Simulation summary

Ru8Ag (No. 139) was studied in DFT-r2SCAN, where its density of states within about 0.2 eV of the Fermi level equals 0.852 states/eV per atom.
TiInCl6 (No. 148) was studied in DFT-PBEsol (remark: without LO-TO splitting), where its top optical phonon equals 279 cm-1.
Zr3MoCo2Cu2 (P4mm) was studied in SevenNet-l3i5 (machine-learned potential) (remark: doubtful: it relaxed to a cell whose proportions differ from the given one's by over 8%), where its shear modulus (Hill average) equals 33.79 GPa, its Young's modulus (Hill average) equals 93.23 GPa, its elastic constant C11 equals 201.7 GPa, its elastic constant C12 equals 71.12 GPa, its elastic constant C13 equals 114.1 GPa and its elastic constant C33 equals 160.2 GPa.
Within DFT-HSE06, Ba3SrGe2O6 (P-3m1) (+2% biaxial strain in the (10-10) plane) is found to have a volume of 19.1 Å³/atom.
Within DFT-PBEsol, Rh4NiPtAl6 (No. 12) is found to have a bulk modulus of 202 GPa.
In4Al3As4Sb3 (No. 160) was studied in DFT-HSE06, where its calculated smallest direct gap equals 0.207 eV.
Ca2AgCuAs2 (No. 187) was studied in DFT (LDA) (remark: doubtful: it includes the strain energy of another functional's geometry), where its energy of formation equals -0.79 eV/atom.
Sr2Bi2O7 (No. 12) was studied in DFT-PBEsol, where its energy of formation equals -1.63 eV/atom.
Within DFT-PBEsol, CoPd3Fe3 (No. 160) is found to have a calculated band gap of 0.00 eV.
Within DFT-r2SCAN, Ni3Ga (No. 139) (+0.75% uniaxial strain along [110]) (remark: doubtful: the average over energy may be far from the value at the Fermi level itself, and can even change the other way) is found to have a density of states within about 0.2 eV of the Fermi level of 1.298 states/eV per atom.
Within PET-MAD-S 1.6 (machine-learned potential), In3Ga2PSb4 (No. 44) is found to have a bulk modulus of 49 GPa.
Within DFT (LDA), Sr2SBr2 (R-3m) is found to have a shear modulus (Hill average) of 17.04 GPa, a Young's modulus (Hill average) of 43.99 GPa, an elastic constant C11 of 64.53 GPa, an elastic constant C12 of 21.87 GPa and an elastic constant C13 of 25.44 GPa.
BeCdSeTe (P-4m2) was studied in DFT-PBEsol, where its shear modulus (Hill average) equals 24.14 GPa, its Young's modulus (Hill average) equals 63.32 GPa, its elastic constant C11 equals 91.65 GPa, its elastic constant C12 equals 27.67 GPa and its elastic constant C13 equals 45.81 GPa.
bismuth (Bi) (No. 139) was studied in optB88-vdW (remark: doubtful), where its bulk modulus equals 49 GPa. In the lab, Bi (R-3m) shows a bulk modulus of 30.8 GPa (295 K, measured on polycrystal).
CaYCo2Si (No. 44) was studied in vdW-DF-cx, where its volume equals 17.4 Å³/atom.
Within DFT-HSE06, HfZr2VN4 (C2) (remark: doubtful: it includes the strain energy of another functional's geometry) is found to have an energy of formation of -1.71 eV/atom.
Ge3Si4C3 (No. 8) (+1.5% biaxial strain in the (100) plane) was studied in DFT-PBEsol, where its volume equals 14.4 Å³/atom.
strontium titanate (SrTiO3) (No. 99) was studied in DFT-HSE06, where its calculated smallest direct gap equals 3.794 eV. As measured, SrTiO3 (Pm-3m) has a smallest direct gap of 3.85 eV (spectroscopic ellipsometry at room temperature).
Within LAK, 2H-YCuO2 (P63/mmc) (remark: doubtful) is found to have a hole mass (harmonic mean over directions) of 3.903 m_e.
Hf3Se4Te2 (No. 12) (at 1 GPa) was studied in r2SCAN+D3(BJ), where its volume equals 26.4 Å³/atom.
CIN (No. 59) (at 1.5 GPa) was studied in optB88-vdW (remark: without LO-TO splitting), where its top optical phonon equals 2185 cm-1. Experiment gives CIN (R3m) at ambient pressure a highest zone-centre phonon of 2172 cm⁻¹ (78 K, Raman).
Within MACE-MPA-0+D3(BJ) (machine-learned potential), magnesium zirconate (MgZrO3) (No. 99) is found to have an energy of formation of -2.94 eV/atom.
Within revTPSS, FeRhPdGa (F-43m) is found to have a density of states within about 0.2 eV of the Fermi level of 0.852 states/eV per atom, a mean Fermi velocity of 2.479 10⁵ m/s, a spin polarisation near the Fermi level of -59.36 % and a largest spin moment on one atom of 3.061 μB.
Sr2Pd2Ag (No. 15) was studied in MACE-MPA-0 (machine-learned potential), where its energy of formation equals -0.55 eV/atom.
Within rVV10, C7H3F2As (No. 11) is found to have a mean electron mass of 2.62 m_e.
Within SevenNet-l3i5 (machine-learned potential), Pd7Au2 (P-31m) is found to have an energy of formation of -0.04 eV/atom.
Within r2SCAN+D3(BJ), A7 P (R-3m) (+0.5% uniaxial strain along [1-100]) is found to have a mean transverse strain of -0.154 %.
Within DFT-r2SCAN, Co2Ni3Pt3Al4 (No. 6) (at 10 GPa) is found to have a lattice constant a of 5.314 Å, a lattice constant b of 2.748 Å, a lattice constant c of 10.33 Å, a density of 11.15 g/cm³, a mean distance to the nearest neighbour of 2.450 Å and a shortest distance from Pt to its first shell of neighbours of 2.502 Å.
Within DFT-HSE06, Sn3Se2Te4 (No. 187) is found to have a density of states within about 0.2 eV of the Fermi level of 0.411 states/eV per atom.
CrTiNbN3 (P3m1) (+2.25% biaxial strain in the (10-10) plane) was studied in DFT (LDA), where its net moment equals 0.37 μB/atom.
Within vdW-DF, Ti2Si2O7 (No. 12) (+0.75% uniaxial strain along [010]) is found to have a net moment of 0.18 μB/atom.
Within DFT-r2SCAN, ScIrPdB2 (No. 119) is found to have a bulk modulus of 229 GPa.